DFT results

When a sheet of W2SSe3 is calculated with GGA-PBE, the orientationally averaged effective hole mass (harmonic average) is 0.442 m_e.

In experiments on unstrained Cu2O (cuprite, Pn-3m), the hole mass is 0.58 m_e. When Cu2O (Pn-3m) (+2% uniaxial strain along [110]) is calculated with r2SCAN meta-GGA, the orientationally averaged effective hole mass (harmonic average) is 0.422 m_e.

We ran DFT-LDA on Be2YN2Cl (No. 187) (remark: doubtful) and found that its orientationally averaged effective hole mass (harmonic average) is 1.162 m_e.

We ran r2SCAN meta-GGA on CdZn3O4 (No. 121) and found that its orientationally averaged effective hole mass (harmonic average) is 0.400 m_e.

We ran GGA-PBE on Ta2O5 (tantalum(V) oxide) (No. 25) (-2% equibiaxial strain in (001)) and found that its orientationally averaged effective hole mass (harmonic average) is 1.965 m_e, its total energy per atom referenced to zero strain is 11.90 meV atom⁻¹ and its mean biaxial stress (tension positive) is -7.238 GPa.

We ran PW91 on zinc-blende BP (F-43m) and found that its orientationally averaged effective hole mass (harmonic average) is 0.284 m_e.

When cubic VFeSb is calculated with r2SCAN meta-GGA (remark: doubtful: a missing or small moment may come from starting with too little spin, or none), the orientationally averaged effective hole mass (harmonic average) is 1.042 m_e, the Hill-averaged shear modulus GH is 69.01 GPa, the E_Hill is 183.1 GPa, the single-crystal elastic constant C11 is 314.4 GPa and the single-crystal elastic constant C12 is 106.4 GPa.

We ran GGA-PBEsol on an ultrathin sheet of In3GaSe3S (biaxial in-plane strain ε = +0.75%) (remark: doubtful) and found that its orientationally averaged effective hole mass (harmonic average) is 6.021 m_e.

We ran GGA-PBEsol on SnO2 (stannic oxide) (No. 141) (cell parameters taken from TiO2) (remark: doubtful) and found that its orientationally averaged effective hole mass (harmonic average) is 2.661 m_e.

We ran r2SCAN meta-GGA on an ultrathin sheet of GeS (germanium(II) sulfide) (remark: doubtful: it relaxed to a cell whose proportions differ from the given one's by over 8%) and found that its orientationally averaged effective hole mass (harmonic average) is 0.645 m_e.

When Mg4Zn3O7 (R3m) is calculated with PBEsol+D3, the orientationally averaged effective hole mass (harmonic average) is 1.235 m_e.

When an ultrathin sheet of BiCl3 (bismuth trichloride) (uniaxially strained in-plane by -1.6%, normal to a shortest lattice vector) is calculated with GGA-PBE (remark: doubtful), the orientationally averaged effective hole mass (harmonic average) is 8.882 m_e.

We ran GFN1-xTB (tight binding) on β-trisilicon tetranitride (-0.5% equibiaxial strain in (0001)) and found that its orientationally averaged effective hole mass (harmonic average) is 1.656 m_e, its total energy per atom referenced to zero strain is 0.720 meV atom⁻¹ and its mean biaxial stress (tension positive) is -2.056 GPa.

We ran GFN1-xTB (tight binding) on SnSi5C6 (No. 6) (+1.5% biaxial strain in (001), no Poisson relaxation) and found that its orientationally averaged effective hole mass (harmonic average) is 0.888 m_e, its total energy per atom referenced to zero strain is 7.948 meV atom⁻¹ and its mean biaxial stress (tension positive) is 7.102 GPa.

We ran GGA-PBE on Pb2HfZrO6 (No. 123) (remark: doubtful) and found that its orientationally averaged effective hole mass (harmonic average) is 1.752 m_e.

We ran GGA-PBE on TiSiO4 (titanium orthosilicate) (No. 5) (+2% equibiaxial strain in (001)) (remark: doubtful) and found that its orientationally averaged effective hole mass (harmonic average) is 1.786 m_e.

We ran RPBE on ZrSn3S8 (R-3m) and found that its orientationally averaged effective hole mass (harmonic average) is 1.120 m_e.

Experimentally, unstrained TiO2 (anatase, I41/amd) has a hole mass of 0.8 m_e (298 K). When TiO2 (titania) (No. 154) (-0.75% equibiaxial strain in (0001)) is calculated with DFT-LDA, the orientationally averaged effective hole mass (harmonic average) is 1.911 m_e.

We ran GFN1-xTB (tight binding) on 3C-germanium carbide (-0.75% equibiaxial strain in (110)) and found that its orientationally averaged effective hole mass (harmonic average) is 0.438 m_e, its total energy per atom referenced to zero strain is 1.571 meV atom⁻¹ and its mean biaxial stress (tension positive) is -2.737 GPa.

When Ge3Si (No. 166) is calculated with GGA-PBEsol (remark: doubtful: the gap is so narrow that the bands may be inverted), the orientationally averaged effective hole mass (harmonic average) is 0.052 m_e.

We ran GGA-PBEsol on B2 potassium iodide (+0.8% equibiaxial strain in (110)) (remark: doubtful) and found that its orientationally averaged effective hole mass (harmonic average) is 0.778 m_e.

When Be3ZnO3Se (Pm) is calculated with AM05 (remark: doubtful), the orientationally averaged effective hole mass (harmonic average) is 0.440 m_e, the Hill-averaged shear modulus GH is 52.13 GPa and the E_Hill is 134.8 GPa.

When B2NP (No. 187) is calculated with BLYP+D3(BJ), the orientationally averaged effective hole mass (harmonic average) is 0.128 m_e.

When W3MoO12 (No. 75) is calculated with GGA-PBEsol (remark: doubtful), the orientationally averaged effective hole mass (harmonic average) is 1.792 m_e.

When a sheet of AlPN2 (+0.8% biaxial strain in its plane) is calculated with GGA-PBE (remark: doubtful), the orientationally averaged effective hole mass (harmonic average) is 1.580 m_e.

We ran PW91 on PbCdS2 (No. 156) and found that its orientationally averaged effective hole mass (harmonic average) is 0.792 m_e.

When KInP2S7 (No. 5) (-1.5% equibiaxial strain in (010)) is calculated with GGA-PBEsol (remark: doubtful), the orientationally averaged effective hole mass (harmonic average) is 1.037 m_e.

We ran GGA-PBE on Pb3ZrTi2O9 (P4mm) (+1.2% biaxial strain in the (100) plane) (remark: doubtful) and found that its orientationally averaged effective hole mass (harmonic average) is 0.665 m_e.

When SrAl2TiO6 (No. 155) is calculated with GGA-PBE, the orientationally averaged effective hole mass (harmonic average) is 1.367 m_e.

We ran GGA-PBEsol on InGaAlN3 (P3m1) and found that its orientationally averaged effective hole mass (harmonic average) is 0.704 m_e.

When Mg5ZnSe6 (Cmmm) is calculated with GGA-PBE, the orientationally averaged effective hole mass (harmonic average) is 0.502 m_e, the Hill-averaged shear modulus GH is 40.84 GPa, the E_Hill is 100.6 GPa, the Hill-averaged Poisson ratio is 0.231 and the longitudinal acoustic velocity (polycrystalline average) is 5.133 km/s.

When SnGe7Se8 (No. 8) is calculated with r2SCAN+rVV10 (remark: doubtful), the orientationally averaged effective hole mass (harmonic average) is 1.176 m_e.